Computed values

Task: estimate the EAM (force field) result for Pt2Ni2Cu5Al (space group C2).
Answer: shear modulus (Hill average) 44.77 GPa, Young's modulus (Hill average) 121.3 GPa, Poisson's ratio (Hill average) 0.354, longitudinal speed of sound in a polycrystal 4.123 km/s, transverse speed of sound in a polycrystal 1.958 km/s and elastic Debye temperature 285.5 K

Q: What does DFT-LDA give for the neutral Hg vacancy (V_Hg) (next to 1 Se and 3 Te) in Hg2Zn2SeTe3 (space group P3m1, no. 156) (32-atom simulation cell, with respect to the elemental phases) (remark: doubtful: it includes the strain energy of another functional's geometry)?
A: The defect formation energy is 1.56 eV.

Q: What does DFT (r2SCAN) give for the V-Cr compound VCr (space group Imma, no. 74)?
A: The volume is 12.2 Å³/atom.

Task: estimate the PBEsol+D3(BJ) result for the (010) surface of GaAlSSe2 (space group Cc, no. 9) (slab thickness = 23.0 Å).
Answer: electron affinity 3.73 eV

Task: estimate the hybrid DFT (HSE06) result for an Ag substitutional on Cd (Ag_Cd) (site 1 of 3) in magnesium cadmium zinc sulfide Mg2Cd3ZnS6 (space group P3m1, no. 156) (1/12 substitution).
Answer: calculated widest gap near the Fermi level 2.538 eV and calculated gap between filled and empty levels 0.000 eV

Q: What does BEEF-vdW give for the neutral Cu vacancy (V_Cu) (site 2 of 2) in Ca-Pd-Cu compound CaPd6Cu6 (space group C2/m, no. 12) (cell size N_atoms = 26)?
A: The density of states within about 0.4 eV of the Fermi level is 0.426 states/eV per atom.

Task: estimate the DFT-LDA result for a two-dimensional (2D) nanosheet of germanium(II) sulfide (GeS) (space group P6_3mc, no. 186) (2-layer-thick film).
Answer: calculated smallest direct gap 1.624 eV
As measured, bulk GeS (Pnma) has a smallest direct gap of 1.6 eV (single crystal, room-temperature absorption).

Task: estimate the HSEsol result for the neutral Mo vacancy (V_Mo) in molybdenum tungsten oxide MoWO6 (space group P4mm, no. 99) (cell size N_atoms = 32) (remark: doubtful: the cell's symmetry or starting geometry may have kept it from a lower structure).
Answer: calculated widest gap near the Fermi level 0.980 eV and calculated gap between filled and empty levels 0.158 eV

Q: What does r2SCAN+SOC give for a neutral W vacancy in Ta3W (space group R-3m) (32-atom cell, W-rich) (remark: doubtful: it includes the strain energy of another functional's geometry)?
A: The defect formation energy is 4.01 eV.

Q: What does DFT (PBEsol) give for the (010) surface of nickel silicide Ni3Si4 (space group C2/m, no. 12) (slab thickness = 5.4 Å)?
A: The surface energy is 1.96 J/m2.

Task: estimate the DFT (r2SCAN) result for the (110) surface of Ba-Cu-Ga compound Ba8CuGa2 (space group C2/m, no. 12) (slab thickness = 10.8 Å).
Answer: work function 2.25 eV

Q: What does PET-MAD-S 1.6 (machine-learned potential) give for Bi substituting for Mo in Mo2GaC MAX phase (space group P63/mmc) (1 in 16)?
A: The substitution energy is 3.69 eV.